Computed values

compound  symmetry  case  lab value  method  remark  result
MgO (magnesium monoxide)  Fm-3m  at 6 GPa  MgO (Fm-3m) at ambient pressure: volume 9.31 Å³/atom (296 K, diffraction)  r²SCAN  -  V/N 9 Å^3/atom
NiCo2ZrGe4  Pm  -  -  GGA-PBEsol  -  D_calc 8.003 g/cm3; nearest-neighbor distance averaged over all atoms 2.398 angstrom; cell parameter a 5.018 angstrom; lattice parameter b 3.750 angstrom; lattice parameter c 6.157 angstrom; lattice angle β of the conventional cell 91.47 °
monoclinic hafnium(IV) oxide  P2_1/c  -0.5% biaxial strain in the (100) plane  unstrained HfO2 (monoclinic, P21/c): band gap 6.0 eV (approximate)  PBE0  -  calculated energy gap 6.3 eV
Sn2Ni3Mn3  Amm2  -  -  SevenNet-l3i5 (machine-learned potential)  without LO-TO splitting  ω_max(Γ) 296 cm-1
ordered Mg0.2Hg0.6Zn0.2Te  Imm2  +1.5% biaxial strain in the (100) plane  -  GGA-PBEsol  -  cell parameter a 4.485 angstrom; lattice parameter b 4.612 angstrom; lattice parameter c 32.40 angstrom; D_calc 6.589 g/cm3; nearest-neighbor distance averaged over all atoms 2.772 angstrom; shortest bond length from Zn to its first coordination sphere 2.670 angstrom
ordered Mg0.2Zn0.8O  R3m  -  -  SevenNet-0 (machine-learned potential)  without LO-TO splitting  ω_max(Γ) 586 cm-1
ErNbInC  P63mc  -  -  r²SCAN  -  V/N 18 Å^3/atom
CuSb2Au  Cmmm  -  -  DFT-LDA  without LO-TO splitting  ω_max(Γ) 168 cm-1